DFT results

Crystal	Symmetry	Case	Functional	Remark	Result	expt.
tetragonal Ta4RhIn	I422	-	PBEsol	doubtful: the cell is unstable against strain in DFT	elastic constant C11 251.6 GPa; elastic constant C12 202.2 GPa; elastic constant C13 159.5 GPa; elastic constant C33 309.8 GPa; elastic constant C44 -31.75 GPa	-
tetragonal Ag2CuAlTe4	I-4	-	PBEsol	-	volume 28.4 Å^3/atom	-
stannite Cu2HgSiTe4	-	+2% uniaxial deformation along [100]	HSE06	-	calculated min. direct gap 0.780 eV; strain energy 1.502 meV per atom; uniaxial stress σ (positive in tension) 0.593 GPa	-
trigonal CuIF6	P3m1	-	r2SCAN	-	density of electronic states g(E) within roughly 0.4 eV on either side of the Fermi level 0.356 states/eV per atom; energy difference ΔE with respect to the R-3 ordered configuration 46.08 meV per atom	-
rhombohedral LaInS2	R-3m	(0001) plane strained biaxially by +1.5%	HSE06	-	a-axis lattice constant 4.309 Å; c-axis lattice parameter 22.04 Å; mass density 4.469 g/cm³; mean nearest-neighbour (NN) spacing 3.006 Å; smallest first-neighbour distance of sulfur 2.910 Å; longest S–neighbour distance in the first coordination sphere 3.297 Å	-
monoclinic TiMo3N4	P2/m	+4.5% (001) biaxial strain, out-of-plane dimension fixed	PET-MAD-S 1.6 (machine-learned potential)	-	strain energy 68.31 meV per atom; mean biaxial stress (tension positive) 23.09 GPa	-
TaOBr2I	C2/m	-	rev-vdW-DF2	-	average Ta-site bond length (2 nearest neighbors) 1.934 Å	-
rhombohedral Pd4Ni	R-3m	AFM, alternating (0001) planes	PBEsol	-	calculated energy gap 0.00 eV	-
monoclinic Cu2HgGeTe4	C2	-	HSE06	-	calculated energy gap 0.37 eV	-
wolframite-type magnesium tungstate	P2/c	-1% uniaxial deformation along [010]	TM	-	calculated energy gap 3.34 eV	unstrained MgWO4 (wolframite, monoclinic, P2/c): band gap = 4.06 eV
orthorhombic PbZn3SeTe3	Amm2	-	r2SCAN	-	volume 30.6 Å^3/atom	-
orthorhombic GaAlSe3	Cmc2_1	-	rev-vdW-DF2	-	formation enthalpy -0.71 eV/atom	-
hexagonal PdNi7	P-6m2	-	BEEF-vdW	-	magnetic moment per atom 0.59 μB per atom	-
cubic cadmium telluride (CdTe)	Pm-3m	-	OFR2	-	volume 25.9 Å^3/atom	CdTe (F-43m): volume = 34.01 Å³/atom (diffraction)
rhombohedral Pb4MgS2Se3	R-3m	-	PET-OMat-S (machine-learned potential)	-	GH 23.97 GPa; Young's modulus (Voigt–Reuss–Hill average) 62.00 GPa; elastic constant C11 75.12 GPa; elastic constant C12 31.39 GPa; elastic constant C13 40.18 GPa; elastic constant C33 78.11 GPa	-
tetragonal Ag2LiSbSe4	I-42m	-	rMS-RPBEl	-	formation enthalpy -0.28 eV/atom	-
tetragonal MgHfRh4Zn2	P4/mmm	ordered, space group P4/mmm, 100% unlike pairs	PBEsol	-	volume 14.3 Å^3/atom	-
orthorhombic Ca4RhSn3	Pmm2	-	PBEsol	doubtful: it relaxed to a cell whose proportions differ from the given one's by over 8%	formation enthalpy -0.59 eV/atom	-
tetragonal Ti3Co2Cu	P4/mmm	-	BEEF-vdW	-	density of electronic states g(E) within roughly 0.2 eV on either side of the Fermi level 1.268 states/eV per atom	-
orthorhombic Ni3Mn3Ga2	Pmmm	at the lattice parameters of Ni3Zn3Ga2	PBEsol	-	mean nearest-neighbour (NN) spacing 2.535 Å; average Mn-site bond length (12 nearest neighbors) 2.598 Å	-
InAuAs2	C2/m	-1.6% biaxial strain in the (001) plane	vdW-DF2	-	density of electronic states g(E) within roughly 0.2 eV on either side of the Fermi level 0.246 states/eV per atom; average vF 8.422 10⁵ m/s	-
triclinic C6H11NO5	P1	at 4 GPa	vdW-DF3-opt1	-	volume 6.9 Å^3/atom	C6H11NO5 (P1) at ambient pressure: volume = 8.15 Å³/atom (150 K, diffraction)
tetragonal NbMnPt4Al2	P4/mmm	-	r2SCAN	not the ground state	density of electronic states g(E) within roughly 0.4 eV on either side of the Fermi level 0.607 states/eV per atom; largest on-site spin moment 3.951 Bohr magnetons	-
tetragonal K3SiBr7	P4/mbm	-	SevenNet-l3i5 (machine-learned potential)	without LO-TO splitting	highest-frequency Γ mode without LO–TO splitting 343 1/cm	-
trigonal VWSiC3	P3m1	-	BLYP	-	density of electronic states g(E) within roughly 0.2 eV on either side of the Fermi level 0.463 states/eV per atom	-
FeB-type zirconium monogermanide	-	-	HSE06	-	calculated energy gap 0.00 eV	band gap = 0 eV (metallic, no gap)
tetragonal Ru2RhNiAl4	P4mm	-	PBEsol	-	compression modulus 203 GPa	-
Fe7InN2	Fm-3m	-0.75% biaxial strain in the (001) plane	r2SCAN	-	density of electronic states g(E) within roughly 0.2 eV on either side of the Fermi level 0.684 states/eV per atom; spin polarisation near the Fermi level -72.44 %; largest on-site spin moment 3.122 Bohr magnetons	-
monoclinic Ag3RuF7	Cm	-	PBEsol+DMFT	-	largest persistent d-electron local moment in the paramagnet 0.925 Bohr magnetons; largest equal-time local magnetic moment of any d shell 1.296 Bohr magnetons; mass enhancement m*/m 1.101	-
SrAg2Pt	Cmcm	on the lattice of SrMg2Pt	LDA	-	density of electronic states g(E) within roughly 0.2 eV on either side of the Fermi level 0.334 states/eV per atom	-
hexagonal HfRuGe	P-62m	-	r2SCAN	-	calculated energy gap 0.00 eV	-
tetragonal FeCoIn	I4mm	-	LDA	-	compression modulus 161 GPa	-